[DFT-r2SCAN] BaCu2SnSe4 (Ama2), no spin: cell volume per atom = 26.7 Å³/atom; vs measured: BaCu2SnSe4 (Ama2): volume = 26.37 Å³/atom (298 K, diffraction)
[r²SCAN+rVV10] Ba2SiP4 (I-42d, tetragonal): cell volume per atom = 25.8 Å³/atom
[DFT-r2SCAN] Ba3Pd2Bi2S (R-3m): cell volume per atom = 32.3 Å³/atom
[DFT-r2SCAN] AgAu3Bi2 (R-3m, rhombohedral): cell volume per atom = 21.6 Å³/atom
[DFT-r2SCAN] NaAlGeO4 (I-4, tetragonal): cell volume per atom = 13.9 Å³/atom
[DFT (LDA)] IrSnAs (Pmn21, orthorhombic): cell volume per atom = 18.7 Å³/atom
[r²SCAN+rVV10] InGaBr4 (Pnna): cell volume per atom = 32.7 Å³/atom
[DFT-r2SCAN] AgPt3O6 (Cmmm, orthorhombic): cell volume per atom = 11.7 Å³/atom
[DFT-r2SCAN] Mg3ZnO4 (I4/mmm, tetragonal): cell volume per atom = 9.4 Å³/atom
[DFT-r2SCAN] AuF (Cmcm, orthorhombic): cell volume per atom = 15.2 Å³/atom
[r²SCAN+rVV10] BaCaCl8 (P2/m, monoclinic): cell volume per atom = 28.5 Å³/atom
[DFT-r2SCAN] Mg5CdTe2O12 (P1, triclinic): cell volume per atom = 11.5 Å³/atom
[DFT-r2SCAN] Fe2RuGe (F-43m): cell volume per atom = 12.6 Å³/atom
[r²SCAN+rVV10] Ga2Ti7O6 (C2/m): cell volume per atom = 11.7 Å³/atom
[vdW-DF3-opt2] CaGaCl3 (R-3, rhombohedral): cell volume per atom = 28.8 Å³/atom
[r²SCAN+rVV10] LiMgRh (F-43m, cubic): cell volume per atom = 17.7 Å³/atom